First-principles data

Crystal & Space group & Case & Functional & Atomic volume [Å³ per atom] & measured \\
\hline
Ba2InBSe5 & Pmc21 & - & GGA-PBE & 31 & - \\
CoMn$_{3}$O$_{8}$ & Pm & - & r²SCAN+U & 10 & - \\
MgBeP2 & C2 & - & LAK & 16 & - \\
Rb$_{2}$FeO$_{4}$ & P$\bar{3}$m1 & - & r²SCAN+U & 19 & - \\
Li$_{2}$EuBe$_{2}$Ge$_{2}$ & P6$_{3}$/mmc & - & r²SCAN+rVV10 & 17 & - \\
Rb2PtBr5 & P4/mmm & - & r²SCAN+rVV10 & 34 & - \\
FeSbOF$_{5}$ & Imma & - & r²SCAN+U & 19 & - \\
BaGaCl$_{5}$ & P4/nbm & - & GGA-PBE & 33 & - \\
GdO & Fm-3m & - & r²SCAN & 14 & - \\
Li$_{3}$Co$_{3}$Cr$_{2}$O$_{8}$ & F222 & - & r²SCAN+U & 9 & - \\
Ca$_{2}$ZrP$_{2}$Cl$_{2}$ & R$\bar{3}$m & - & GGA-PBE & 26 & - \\
CaTiO$_{3}$ & P4/mbm & - & HSE & 11 & CaTiO3 (Pnma): volume 11.18 Å³/atom (298 K, diffraction) \\
ScTiSiP & Pmmn & - & r²SCAN & 17 & - \\
MnCl$_{2}$ & Pnnm & - & HSE & 23 & - \\
TaWTe & P4/nmm & - & GGA-PBE & 22 & - \\
CeZnPO & R$\bar{3}$m & - & r²SCAN & 18 & - \\
PbSO4 & I-42m & - & r²SCANh & 15 & - \\
OsC$_{2}$O$_{2}$I$_{3}$ & Cm & - & r²SCAN+rVV10 & 28 & - \\
HgTcO$_{4}$ & R$\bar{3}$ & - & r²SCAN & 23 & - \\
TlLuSe$_{2}$ & R$\bar{3}$m & - & r²SCAN+rVV10 & 27 & - \\
K$_{2}$LiSbS$_{3}$ & Cc & - & GGA-PBE & 29 & - \\
CsLa2Cl5 & I4/mcm & - & HSE06+D3 & 28 & - \\
Ti2NiAl5Si2 & I4/mmm & no spin & r²SCAN & 14 & - \\
KPt$_{3}$Cu$_{2}$ & P6/mmm & - & r²SCAN & 17 & - \\
Mg$_{4}$Ni$_{3}$O$_{8}$ & I4/mmm & - & r²SCAN+U+rVV10 & 9 & - \\
Zn$_{3}$GaAlSe$_{6}$ & R3 & - & r²SCANh & 24 & - \\
tetragonal Ruddlesden–Popper La$_{4}$Ni$_{3}$O$_{10}$ & - & - & r²SCAN+U & 12 & La4Ni3O10 (Cmce): volume 12.16 Å³/atom (diffraction) \\
LaThO$_{2}$N & P3m1 & - & HSE & 16 & - \\
Tb$_{3}$Mg$_{11}$Ru$_{2}$ & P4/mmm & - & r²SCAN & 22 & - \\
EuNi$_{2}$Ru$_{2}$B$_{4}$ & P$\bar{4}$ & - & GGA-PBE & 12 & - \\
As$_{2}$O$_{3}$ & Cc & - & r²SCAN+D4 & 16 & As2O3 (P21/c): volume 15.41 Å³/atom (diffraction) \\
Cu2O & Pn-3m & - & r²SCAN+rVV10 & 13 & volume 12.97 Å³/atom (diffraction) \\